Simulation summary

compound  symmetry  theory  volume [Å³/atom]  experimental value
Fe6Pd  Pmmm, No. 47  DFT (r2SCAN)  12.4  -
CuGaO3  Pna2_1, No. 33  DFT (r2SCAN)  10.0  -
manganese(II) tellurite (MnTeO3)  Pnma, No. 62  r2SCAN+U  13.1  -
N5Sc8  R-3m, No. 166  DFT (r2SCAN)  14.6  -
chalcopyrite zinc germanium dinitride  -  DFT (r2SCAN)  11.3  ZnGeN2 (Pna21): volume = 11.40 Å³/atom (diffraction)
Co3Ni4Pt  Amm2, No. 38  DFT (r2SCAN)  11.3  -
IrO5Y2  P2_1/c, No. 14  DFT (r2SCAN)  12.6  -
iron digermanide (FeGe2)  P4/mmm, No. 123  DFT (PBEsol)  14.1  -
Bi2Ge2Hg  P2_1/m, No. 11  r2SCAN+rVV10  28.7  -
Ba2Sr2MnFeTa2O12  C2/m  DFT (r2SCAN)  13.0  -
CuMgCrTe3  P63mc  r2SCAN+rVV10  24.3  -
Al4Ge5Pt  Cmmm, No. 65  DFT (r2SCAN)  20.9  -
AgGeSb2  P6_3/mmc, No. 194  r2SCAN+rVV10  23.7  -
Cr4Li27N16  I-43m, No. 217  DFT (PBEsol)  9.2  -
MgBeZrSiN4  Pc  DFT (r2SCAN)  10.9  -
CaN2SnZn  P2_1/m, No. 11  DFT (r2SCAN)  14.8  -
Cd5Hg3Te9Tl2  Cm, No. 8  r2SCAN+rVV10  34.3  -
CdCo2NbP3  Amm2, No. 38  r2SCAN+rVV10  14.3  -
CoWO3(SeO4)  Pmmn  r2SCAN+U+rVV10  12.9  -
MgPd2  Pnma, No. 62  DFT (r2SCAN)  15.3  -
CaGa2Te6W  P-1, No. 2  DFT (r2SCAN)  33.0  -
CoSiTe4  P1, No. 1  r2SCAN+rVV10  26.5  -
NTa2Zn4  P3, No. 143  DFT (r2SCAN)  13.8  -
O2PdRb3  P4_12_12, No. 92  DFT (r2SCAN)  24.8  -
NaGaSn7  P31  r2SCAN+rVV10  32.6  -
Fe5N2Ti6V  R-3m, No. 166  DFT (r2SCAN)  12.5  -
Ag2SbZn  P-3m1, No. 164  r2SCAN+rVV10  20.1  -
CrO32Pt8S7  P-4, No. 81  DFT (r2SCAN)  13.9  -
Cu2Fe2TeSe3  C2  DFT (r2SCAN)  22.3  -
silver monofluoride (AgF)  P6_3/mmc, No. 194  DFT (r2SCAN)  14.2  AgF (Fm-3m): volume = 14.89 Å³/atom (diffraction)
MoO7Sn2  Ibam, No. 72  r2SCAN+rVV10  14.4  -
Cl3CrH4N  Pnma, No. 62  r2SCAN+rVV10  13.2  -